crystal, space group, case, method, remark, result, experimental value
NiAs-type NiBi, P63/mmc, -2% uniaxial strain along [0001], r²SCAN, -, lowest Γ-point phonon frequency excluding acoustic modes (imaginary reported as negative) 92.09 1/cm, -
orthorhombic IrCo2, #71, biaxially strained by +1.5% in the (010) plane, PET-OMat-S (machine-learned potential), -, strain energy 4.148 meV atom⁻¹; average in-plane stress (tensile positive) 3.640 GPa, -
orthorhombic Co9Cu, #38, -, r2SCAN+rVV10, -, N(E) within ~0.2 eV of EF 0.735 states/eV per atom; spin polarization near the Fermi level -65.51 %; largest local magnetic moment (spin contribution) 1.943 μ_B, -
rhombohedral LaY, #160, -, r²SCAN, -, lattice parameter a 3.704 Å; lattice parameter c 53.34 Å; theoretical density 5.374 g cm⁻³; mean NN distance 3.614 Å; d_min(La–first shell) 3.632 Å; distance from lanthanum to the furthest atom in its first coordination sphere 3.770 Å, -
hexagonal TiNiCd, #189, -, SevenNet-0 (machine-learned potential), doubtful: it relaxed to a cell whose proportions differ from the given one's by over 8%, lowest Γ-point phonon frequency excluding acoustic modes (imaginary reported as negative) -34.79 1/cm, -
zircon-type LuPO4, -, under 15 GPa, PET-OMAD-S (machine-learned potential), -, volume per atom 10.6 A^3/atom, "LuPO4 (I41/amd) at ambient pressure: volume = 11.44 Å³/atom (298 K, diffraction)"
monoclinic TaTiN2, #8, "Imm2-ordered, unlike-pair fraction 62%", PBE, -, volume per atom 10.4 A^3/atom, -
orthorhombic KCoF4, #38, -, r²SCAN, -, total magnetic moment per atom 0.22 μ_B/atom, -
WZ AlAs, -, -, SCAN, -, volume per atom 22.8 A^3/atom, AlAs (F-43m): volume = 22.67 Å³/atom (diffraction)
Fe3CoNi2, P4/mmm, -1% biaxial strain in the (001) plane, PBE, -, lattice parameter a 2.492 Å; lattice parameter c 10.83 Å; theoretical density 8.491 g cm⁻³; mean NN distance 2.492 Å; d_min(Ni–first shell) 2.492 Å; distance from nickel to the furthest atom in its first coordination sphere 2.522 Å, -
rock-salt LaN, #225, biaxially strained by +3% in the (001) plane, PBEsol+SOC, -, volume per atom 18.8 A^3/atom, unstrained LaN (Fm-3m): volume = 18.30 Å³/atom (diffraction)
orthorhombic CGeSi4, #44, -1.5% [100] uniaxial strain, SevenNet-l3i5 (machine-learned potential), doubtful: it relaxed to a cell whose proportions differ from the given one's by over 8%, strain energy 1.406 meV atom⁻¹; axial stress under uniaxial loading (tensile positive) -1.727 GPa, -
orthorhombic Cr2WMoN4, #25, -, SevenNet-0 (machine-learned potential), -, volume per atom 9.5 A^3/atom, -
cubic Cu2AuBi, #216, -, PET-MAD-S 1.6 (machine-learned potential), without LO-TO splitting, highest Γ-point phonon frequency 97 1/cm, -
Ge2N2O, Cmc21, +1% biaxial strain in the (001) plane, HSE03, -, calculated band-gap energy 3.60 eV, -
Au2BaSnO4, P-3m1, on the lattice of Au2PbSnO4, WC, doubtful, N(E) within ~0.2 eV of EF 0.658 states/eV per atom, -
tetragonal BaSrTi2O6, #123, -1.6% [110] uniaxial strain, PBEsol, -, me* 0.55 m₀, -
In4GaPAs4, R3m, +1.2% uniaxial strain along [0001], PBEsol, -, lattice parameter a 4.206 Å; lattice parameter c 52.32 Å; theoretical density 5.343 g cm⁻³; mean NN distance 2.553 Å; d_min(P–first shell) 2.374 Å; distance from phosphorus to the furthest atom in its first coordination sphere 2.569 Å, -
PdPt2NiSi4, Pm, at 8 GPa, PET-MAD-S 1.6 (machine-learned potential), -, volume per atom 13.6 A^3/atom, -
trigonal SnSiC2, #156, biaxially strained by -0.75% in the (0001) plane, MACE-MPA-0 (machine-learned potential), -, strain energy 1.564 meV atom⁻¹; average in-plane stress (tensile positive) -2.465 GPa, -
cubic Rb3Bi, #225, -, r²SCAN, -, formation energy -0.47 eV/atom, -
Ge5Sn3, P3m1, -1% biaxial strain in the (11-20) plane, PBE+D3, -, volume per atom 27.8 A^3/atom, -
V2WMoS8, P3m1, -, PBE, -, N(E) within ~0.4 eV of EF 0.270 states/eV per atom; spin polarization near the Fermi level -18.27 %; largest local magnetic moment (spin contribution) 0.730 μ_B, -
hexagonal InAlN2, #187, -, PET-OMAD-S (machine-learned potential), -, volume per atom 12.6 A^3/atom, -
AgNO3, R-3c, -, LDA, -, calculated band-gap energy 1.58 eV, -
orthorhombic Co4HfZrSi4, #65, strained +5.4% in shear between [010] and [100], revTPSS, -, N(E) within ~0.2 eV of EF 0.471 states/eV per atom, -
monoclinic ZrSSe, #12, -0.75% [010] uniaxial strain, PBE+D3(BJ), without LO-TO splitting, highest Γ-point phonon frequency 313 1/cm, -
LiFeHfO4, I-4m2, -, PBE, -, volume per atom 11.6 A^3/atom, -
orthorhombic FeCoPdNi, #47, -, EAM (force field), without LO-TO splitting, highest Γ-point phonon frequency 268 1/cm, -
AgTe3, Im-3m, +1.5% uniaxial strain along [111], LDA, -, strain energy 0.781 meV atom⁻¹; axial stress under uniaxial loading (tensile positive) 0.629 GPa, -
orthorhombic Li4SnS3O, #36, -, r²SCAN, -, calculated lowest direct bandgap 2.143 eV, -
hexagonal SiGe, #187, biaxially strained by +1.6% in the (0001) plane, PBE, -, calculated lowest direct bandgap 0.280 eV, -